Calculated properties

* tetragonal aluminum antimonide (P4/mmm): DFT-PBEsol ΔHf 0.2 eV/atom; vs measured: AlSb (zincblende, F-43m): formation enthalpy -50.2 kJ/mol, or -0.26 eV/atom (300 K)
* orthorhombic Mg2CdZn2Te5 (Imm2): MACE-MPA-0 (machine-learned potential) ΔHf -0.6 eV/atom
* rhombohedral Sn3Si4C3Ge4 (R3m): r²SCAN+rVV10 ΔHf 0.4 eV/atom
* hexagonal ordered W0.5Mo0.5N (P-6m2): DFT-PBE ΔHf -0.3 eV/atom
* tetragonal WVSi4 (P4/mmm): DFT-PBEsol ΔHf -0.5 eV/atom
* Sn2Si4C3Ge3 (P3m1): DFT-r2SCAN (remark: doubtful: it includes the strain energy of another functional's geometry) ΔHf 0.2 eV/atom
* I-gold(I) bromide: r²SCAN+D3(BJ) (remark: doubtful: it includes the strain energy of another functional's geometry) ΔHf -0.2 eV/atom; vs measured: AuBr (phase not stated): formation enthalpy -3.4 kcal/mol (298 K)
* hexagonal sodium bismuthide (P6_3/mmc): DFT (LDA) ΔHf -0.4 eV/atom; vs measured: formation enthalpy -180 kJ/mol, or -0.46 eV/atom (powder, experimental enthalpy quoted from thermochemical tables)